DFT results

| compound | symmetry | system | functional | remark | result | lab value |
|---|---|---|---|---|---|---|
| MgSi2B12 | #62 | - | r2SCAN | - | shear modulus 150 GPa; Young's modulus 348 GPa | - |
| Sr16ThHf15O48 | #2 | - | r2SCAN0 | - | magnetic moment 0.00 μB per atom | - |
| MgMoB4 | #63 | - | r2SCAN | - | shear modulus 221 GPa; Young's modulus 505 GPa | - |
| HfNiB2 | #63 | compare: mixture | PBEsol | - | PBEsol equilibrium volume 9.90 Å^3/atom; PBEsol formation energy -0.819 eV/atom | - |
| Cs4MgS3 | #2 | - | r2SCAN+rVV10 | - | average volume per atom 37.0 Å^3/atom | - |
| GaTi2VO8 | #51 | (001) surface | r2SCAN+rVV10 | - | E_vac − E_VBM (semilocal DFT) 7.49 eV; CBM depth below vacuum (semi-local functional) 5.73 eV | - |
| dhcp lanthanum | - | - | r2SCAN+rVV10 | - | ρ 6.30 g/cm3; cohesive energy (E_coh) 4.24 eV/atom; DOS at E_F 1.391 per eV per atom | density = 6.15 g/cm³ (at STP), cohesive energy = 427 kJ/mol (enthalpy of atomization) |
| Ca2Cd2As2Se | #166 | - | G0W0 with spin-orbit coupling | - | theoretical energy band gap 1.76 eV | - |
| strontium thioaluminate (SrAl2S4) | #70 | - | HSE06 | - | theoretical lowest direct bandgap 4.85 eV | - |
| Rb4In2SnTa2O12 | #164 | - | G₀W₀@r2SCAN (with r2SCAN's spin-orbit coupling added) | - | theoretical direct bandgap E_g,dir (G0W0 with SOC) 5.09 eV; theoretical difference between the direct and fundamental band gaps (G0W0+SOC) 0.00 eV | - |
| Cs2Hf9N12 | #12 | - | r2SCAN | - | incompressibility 129 GPa | - |
| Zn9In14Te6Se24 | #5 | - | r2SCAN+rVV10 | - | formation energy -0.63 eV/atom | - |
| RbB5C | #83 | - | HSE06 | - | theoretical lowest direct bandgap 1.82 eV; theoretical band-gap energy (incl. SOC) 1.78 eV | - |
| rocksalt zirconium nitride | - | - | PBEsol | - | incompressibility 270 GPa | bulk modulus = 248 GPa |
| Rb2CaHgF6 | P21/c | - | HSE06 | - | theoretical energy band gap 5.33 eV | - |
| Li6CoAs8O24 | #5 | - | r2SCAN+U | - | average volume per atom 11.8 Å^3/atom | - |
| Hg2SO3F4 | #4 | (001) surface | HSE06, as a correction to r2SCAN+rVV10 | - | ionisation energy (IE) of the most stable crystal face calculated with HSE06 9.29 eV; E_vac − E_C (HSE06) 6.69 eV | - |
| CaHfN2 | #129 | - | HSE06 | - | theoretical lowest direct bandgap 2.85 eV | - |
| HfPd2 | #139 | (103) surface | r2SCAN | - | surface formation energy 1.90 J/m2 | - |
| NaCu3S2 | I-42d | - | r2SCAN | - | formation energy -0.50 eV/atom | - |
| Na2HgTe | #225 | neutral missing tellurium atom | r2SCAN+rVV10 | - | vacancy-induced change in total magnetic moment 0.00 Bohr magnetons | - |
| Rb3Au | Cmcm | - | r2SCAN+rVV10 | - | ρ 3.51 g/cm3; energy relative to competing phases 27 meV per atom; cohesive energy (E_coh) 1.69 eV/atom; DOS at E_F 0.44 per eV per atom | - |
| SnIrBr5 | #14 | no spin | r2SCAN | - | theoretical energy band gap 1.87 eV | - |
| Ba2Be2Al2O7 | #149 | - | r2SCAN | - | magnetic moment 0.00 μB per atom | - |
| Mo2GaN | #194 | (10-10) surface | r2SCAN | - | surface formation energy 1.42 J/m2 | - |
| PbSiO4 | #141 | - | HSE06 | - | theoretical lowest direct bandgap 1.93 eV | - |
| GdMg11GaSi11O36 | #6 | - | r2SCAN | the magnetic order is undecided | magnetic moment 0.12 μB per atom | - |
| BaPb2F6 | #139 | - | HSE06 | - | formation energy -2.94 eV/atom | - |
| Sc7Ge2B10Bi | P3m1 | - | r2SCAN | - | theoretical energy band gap 0.00 eV | - |
| VFe3B4 | P21/m | - | r2SCAN | - | incompressibility 243 GPa | - |
| vanadium dioxide (VO2) | #61 | - | HSE06 | - | theoretical lowest direct bandgap 1.72 eV | - |
| KNaBaO2 | #11 | - | r2SCAN+rVV10 | - | ρ 4.12 g/cm3; energy relative to competing phases 32 meV per atom; cohesive energy (E_coh) 3.88 eV/atom | - |